DFT results

Calculations on Cd3Sc3As3Se2S in Cm with DFT (PBEsol) (remark: doubtful: it relaxed to a cell whose proportions differ from the given one's by over 8%) yield an ε<sub>s</sub> of 12.4.
Experimentally, unstrained BaZrO3 (cubic perovskite, Pm-3m) has a smallest direct gap of 4.86 eV (UV-visible transmittance). With GW (G₀W₀@HSE06), we obtain for cubic BaZrO<sub>3</sub> ([001] axis strained uniaxially by -2%) a computed smallest valence-to-conduction band gap at the same k-point of 5.369 eV.
As measured, unstrained BN (hexagonal, P63/mmc) has a band gap of 6.4 eV (approximate). Calculations on h-BN in P6<sub>3</sub>/mmc, hexagonal ([11-20]–[1-100] shear strain: +1.5%) with r2SCAN+rVV10 yield a computed band gap of 4.66 eV.
With DFT (PBEsol), we obtain for CsAuClF<sub>2</sub> in C2/m, monoclinic an average high-frequency dielectric constant of 2.642 and an isotropically averaged refractive index n(λ → ∞) of 1.625.
Calculations on Li<sub>4</sub>ZnN<sub>2</sub> in R-3m, rhombohedral with DFT (PBEsol) yield a computed smallest valence-to-conduction band gap at the same k-point of 2.074 eV.
Calculations on MnCo<sub>4</sub> in I4/m, tetragonal with DFT (PBEsol) (remark: doubtful) yield a second-order elastic constant C<sub>13</sub> of 146.2 GPa, a second-order elastic constant C<sub>33</sub> of 315.2 GPa, a second-order elastic constant C<sub>44</sub> of 201.3 GPa, a highest zone-center phonon frequency of the computed cell of 255.1 cm⁻¹, a maximum local spin moment of 1.833 μB and a polycrystalline Poisson's ratio ν (Hill average) of 0.219.
Experimentally, unstrained K (Im-3m) has a plasma energy of 3.94 eV (from optical plasma edge, core polarisation neglected). Experimentally, unstrained K (bcc, Im-3m) has a plasma energy of 3.72 eV (optical). With DFT (PBEsol), we obtain for K in Im-3m, cubic ((001) biaxial strain, ε<sub>∥</sub> = +2%, ε<sub>⊥</sub> = 0) a near-Fermi-level density of states (DOS, window half-width ≈ 0.2 eV) of 0.753 states/eV per atom, an average v<sub>F</sub> of 8.257 10⁵ m/s, a direction-averaged ω<sub>p</sub> of 4.163 eV, an intraband plasma energy for polarisation parallel to the basal plane of 4.165 eV, a c-axis Drude plasma frequency of 4.159 eV and a product of resistivity and electron mean free path, averaged over directions of 22.36 10⁻¹⁶ Ω m².
Calculations on In<sub>2</sub>Sb<sub>2</sub>Te<sub>3</sub>SSe<sub>2</sub> in Pm, monoclinic with SCAN+rVV10 (remark: doubtful: the cell and its end members may not have kept one structure) yield an E<sub>mix</sub> (ref. InSbS<sub>2</sub>Se and InSbTe<sub>2</sub>Se, both P21/m) of 32.30 meV per atom.
With MN15, we obtain for HgCd<sub>4</sub>SeTe<sub>4</sub> in R3m, rhombohedral (+1.5% isotropic strain within the (0001) plane) a computed band gap of 1.49 eV.
Calculations on RbKCd2As2 in P-3m1 with PET-OMAD-S (machine-learned potential) (remark: without LO-TO splitting) yield a maximum zone-center phonon frequency (no LO-TO splitting) of 195 cm⁻¹.
With DFT (PBEsol), we obtain for monoclinic Al1 Be1 N2 P1 Si1 in Cc, no. 9 an ε<sub>s</sub> of 12.2.
With hybrid DFT (HSE06), we obtain for Ga<sub>4</sub>NP<sub>2</sub>As in I-42m, tetragonal ([110]–[001] shear strain: +5.4%) a min. optical phonon freq. at Γ (imag. as negative) of 106.8 cm⁻¹.
Calculations on Ni<sub>3</sub>SnN in Pm-3m, cubic (+3% isotropic strain within the (111) plane) with LAK yield a near-Fermi-level density of states (DOS, window half-width ≈ 0.2 eV) of 0.613 states/eV per atom, a strain-induced change in total energy of 10.86 meV per atom and a half-trace of the in-plane stress tensor (compression negative) of 4.775 GPa.
Calculations on LaYIrPd in F-43m, cubic with SCAN yield a near-Fermi-level density of states (DOS, window half-width ≈ 0.2 eV) of 0.531 states/eV per atom and an average v<sub>F</sub> of 6.074 10⁵ m/s.
Calculations on Mg<sub>3</sub>Hf<sub>3</sub>NiPd<sub>5</sub> in Cmm2, orthorhombic (P = 8 GPa) with DFT (r2SCAN) (remark: doubtful: two programs disagree under PBEsol) yield a c of 6.325 Å and a longest Mg bond length in the first coordination shell of 3.273 Å.
Calculations on AlB<sub>6</sub>N<sub>4</sub>P<sub>3</sub> in R3m, rhombohedral with MACE-MPA-0 (machine-learned potential) yield a min. optical phonon freq. at Γ (imag. as negative) of 87.93 cm⁻¹.
Calculations on MgLaPtGe<sub>2</sub> in I-4m2, tetragonal with PET-OMat-S (machine-learned potential) yield a bulk modulus B<sub>0</sub> of 90 GPa.
With rVV10, we obtain for D022 VAl<sub>3</sub> a volume of 14.7 Å3/atom.
With DFT (r2SCAN), we obtain for CaCuSb in P63/mmc a near-Fermi-level density of states (DOS, window half-width ≈ 0.2 eV) of 0.122 states/eV per atom.
Calculations on TiCoCuAl in Pmm2 with PBEsol+DMFT yield a largest local d moment surviving at long times in the paramagnet of 0.203 μB, a largest instantaneous d-shell magnetic moment of 1.658 μB and a quasiparticle mass enhancement of 1.309.
Calculations on M'-LuTaO<sub>4</sub> in P2/c, monoclinic with DFT (PBEsol) (remark: without LO-TO splitting) yield a maximum zone-center phonon frequency (no LO-TO splitting) of 805 cm⁻¹.
Calculations on ZnCd<sub>3</sub>SSe<sub>2</sub>Te in Cm, monoclinic ([010] axis strained uniaxially by +1%) with DFT (r2SCAN) yield a strain-induced change in total energy of 0.422 meV per atom and a uniaxial tensile stress (negative in compression) of 0.484 GPa.
Calculations on ordered In<sub>1.5</sub>Ga<sub>0.5</sub>Te<sub>3</sub> in R3, rhombohedral with SevenNet-0 (machine-learned potential) yield a volume of 32.2 Å3/atom.
Calculations on Y<sub>2</sub>Hf<sub>2</sub>GeSi in P4mm, tetragonal with SCAN yield a near-Fermi-level density of states (DOS, window half-width ≈ 0.2 eV) of 0.716 states/eV per atom.
Calculations on Zr<sub>2</sub>CuAl<sub>2</sub> in P4/mbm, tetragonal with N12 yield a near-Fermi-level density of states (DOS, window half-width ≈ 0.2 eV) of 0.505 states/eV per atom.
In the lab, AuIn (phase not stated) shows a band gap of 0 eV (a metal, no gap). Calculations on AuIn in Pnma, orthorhombic with DFT-LDA yield a computed band gap of 0.00 eV.
Calculations on In<sub>5</sub>AlN<sub>3</sub>P<sub>3</sub> in P3m1, trigonal ([0001]–[1-100] shear strain: +1.8%) with r2SCAN+SOC yield a near-Fermi-level density of states (DOS, window half-width ≈ 0.4 eV) of 0.053 states/eV per atom, a strain-induced change in total energy of 0.642 meV per atom and a σ<sub>shear</sub> of 0.589 GPa.
With HSE12s, we obtain for Y<sub>3</sub>ZnHgIn in I4/mmm, tetragonal a volume of 25.3 Å3/atom.
With optPBE-vdW, we obtain for Ag<sub>2</sub>ZnGeTe<sub>4</sub> in I-42m, tetragonal a volume of 32.0 Å3/atom.
Calculations on In2AlN3 in P3m1 (-3% biaxial strain in the (0001) plane) with DFT (r2SCAN) yield a volume of 13.2 Å3/atom.
Calculations on ScRhCu<sub>2</sub> in I4/mmm, tetragonal with DFT (PBEsol) (remark: without LO-TO splitting) yield a maximum zone-center phonon frequency (no LO-TO splitting) of 261 cm⁻¹.
Calculations on ordered MgSe<sub>0.25</sub>Te<sub>0.75</sub> in I-42m, tetragonal (-1.6% isotropic strain within the (001) plane) with DD-RSH-CAM+SOC yield a computed smallest valence-to-conduction band gap at the same k-point of 3.425 eV.